First-principles data

When Be4O3Se (space group No. 215) is calculated with r²SCAN, the volume per atom is 9 Å³/atom.
When bcc copper is calculated with r²SCAN, the volume per atom is 12 Å³/atom. In experiments on Cu (Fm-3m), the volume is 11.81 Å³/atom (diffraction).
When NiTi2W (space group No. 225) is calculated with EAM (force field), the volume per atom is 16 Å³/atom.
We ran PBEsol on TaPdSi (space group Pnma) and found that its volume per atom is 15 Å³/atom.
When CaCuGa2Ni (space group No. 119) is calculated with HSEsol, the volume per atom is 17 Å³/atom.
We ran rigid-ion Morse (force field) on GeO4Si (space group No. 65) ((001) in-plane biaxial strain of -2%) and found that its volume per atom is 9 Å³/atom.
We ran r²SCAN on Ag2Au4In (space group No. 8) and found that its volume per atom is 18 Å³/atom.
When HfO8Si2Ti (space group No. 21) (-0.75% axial strain in the [010] direction) is calculated with PBEsol, the volume per atom is 11 Å³/atom.
We ran PET-MAD-S 1.6 (machine-learned potential) on Rh5Ti (space group No. 65) (+1% axial strain in the [001] direction) and found that its volume per atom is 14 Å³/atom.
When Ba6S2Se3Te (space group No. 12) is calculated with HSE06, the volume per atom is 36 Å³/atom.
When NaMgAs (space group P-6m2) is calculated with LDA, the volume per atom is 24 Å³/atom. In experiments on NaMgAs (P4/nmm), the volume is 23.18 Å³/atom (diffraction).
When Mg6SSeTe4 (space group No. 12) is calculated with r2SCAN+rVV10, the volume per atom is 24 Å³/atom.
When IrSc2Ti3 (space group No. 166) is calculated with HISS, the volume per atom is 19 Å³/atom.
When In2Al4P3Sb3 (space group P3m1) is calculated with rVV10, the volume per atom is 28 Å³/atom.
We ran rMS-RPBEl on AlN4Sc3 (space group No. 221) ((001) in-plane biaxial strain of +3%) and found that its volume per atom is 12 Å³/atom.
When TiAuIn (space group F-43m) is calculated with r²SCAN, the volume per atom is 21 Å³/atom.